First-principles data

We ran vdW-DF on L12 Pd3Fe (space group Pm-3m) (remark: doubtful: it includes the strain energy of another functional's geometry) and found that its formation energy is -0.1 eV per atom. In the lab, it shows a formation enthalpy of -63.99 kJ/mol (high-temperature direct synthesis calorimetry).
When Zr2Fe4SnC (space group P4/mmm) is calculated with PET-OMat-S (machine-learned potential), the elastic constant C11 is 234.7 GPa, the elastic constant C12 is 156.9 GPa, the elastic constant C13 is 150.4 GPa, the elastic constant C33 is 241.8 GPa and the elastic constant C44 is -183.5 GPa.